1. Cd2SSe (space group C2/m): PBE energy of formation -0.50 eV/atom
2. ordered ZnTe0.25Se0.25S0.5 (space group Cm), (1+1) SL: LDA mean electron mass 0.12 m_e
3. ordered Sn0.5Si0.5O2 (space group I-4): HSE06@PBE calculated band gap 4.92 eV
4. ordered MnAs0.5P0.5 (space group Pmc2_1), (3+3) SL: PBEsol calculated band gap 0.00 eV
5. WSeTe, sheet, parallel-stacked bilayer with Te in the hollow position: PBE+D3(BJ) (remark: doubtful) electron affinity 4.32 eV
6. molybdenum(IV) telluride, sheet: PET-OMat-S (machine-learned potential) (remark: doubtful: it includes the strain energy of another functional's geometry) energy of formation -0.28 eV/atom
7. L10 NiPd, (1+1) SL: MACE-MPA-0 (machine-learned potential) energy of formation 0.03 eV/atom
8. GaS, sheet: LDA+SOC electron affinity 4.04 eV
9. ordered SiTe0.5S1.5 (space group C2): GLLB-SC mean electron mass 0.56 m_e
10. CrFeC2 (space group P-6m2): PET-OMat-S (machine-learned potential) bulk modulus 247 GPa
11. tellurium(VI) oxide (space group R-3c): PBEsol hole mass (harmonic mean over directions) 2.542 m_e
12. PdPtGeSi (space group Pm), (1+1) SL: PBEsol density of states within about 0.4 eV of the Fermi level 0.259 states/eV per atom
13. AuCuSn (space group I4/mmm): r2SCAN density of states within about 0.4 eV of the Fermi level 0.293 states/eV per atom
14. AuPd2 (space group P-3m1): PBEsol lattice constant a 2.793 Å, lattice constant c 6.823 Å, density 14.77 g/cm³, mean distance to the nearest neighbour 2.756 Å, mean distance from Pd to its 12 nearest neighbours 2.784 Å
15. ordered Mo0.5W0.5S0.5Se1.5 (space group P3m1), (1+1) SL: RPBE hole mass (harmonic mean over directions) 0.800 m_e
16. BiSbSe2Te, sheet, two layers, parallel, Se over Te: PBE+D3(BJ) calculated band gap 0.56 eV
17. β-W-type Nb3In: r2SCAN volume 18.7 Å³/atom; vs measured: volume = 18.64 Å³/atom (diffraction)
18. Co6AgIr (space group P-6m2), 1 + 1 superlattice: PBE energy of formation 0.15 eV/atom
19. MoRe3 (space group P-6m2): LDA (remark: doubtful: it includes the strain energy of another functional's geometry) energy of formation 0.13 eV/atom
20. ordered CsCaBr1.5Cl1.5 (space group P-6m2), (1+1) SL: PBE volume 37.8 Å³/atom
21. ordered TiTa0.5Nb0.5CuRu (space group Pmm2), (2+2) SL: r2SCAN mean distance from Cu to its 8 nearest neighbours 2.679 Å
22. ordered Zn0.5Cd0.5Se0.5Te0.5 (space group Pmm2), (1+1) SL: AM05 hole mass (harmonic mean over directions) 0.147 m_e
23. YFeCuNi3 (space group P-6m2): LDA net moment 0.52 μB/atom
24. ordered Ta0.5Nb0.5C (space group Pmm2): MACE-MPA-0 (machine-learned potential) bulk modulus 316 GPa
25. MoSeTe, sheet, parallel-stacked bilayer with Se in the hollow position: PBE+D3(BJ) (remark: doubtful) electron affinity 3.41 eV
26. WHfO4 (space group Cmmm): PBE energy of formation -2.45 eV/atom
27. ordered Cd0.5Zn0.5S0.5Se0.5 (space group P3m1): LDA (remark: doubtful: it includes the strain energy of another functional's geometry) energy of formation -0.67 eV/atom
28. SnPbSi2Ge4 (space group P3m1), 1 + 1 superlattice: PBE calculated band gap 0.00 eV
29. Bi2Se2Te, sheet, parallel bilayer, Se-on-Bi stacking: PBE+D3(BJ) lattice constant a 4.205 Å, mean distance to the nearest neighbour 2.941 Å, height between the outermost atoms 17.38 Å, spacing of the two layers' centres 10.08 Å
30. HgMgS2 (space group P63mc): PET-OMat-S (machine-learned potential) bulk modulus 52 GPa
31. TaNbCN (space group Pmm2), 2 + 2 superlattice: PBEsol volume 11.0 Å³/atom
32. Bi2SeTe2, sheet, two layers, parallel, Te over Te: LDA calculated band gap 0.50 eV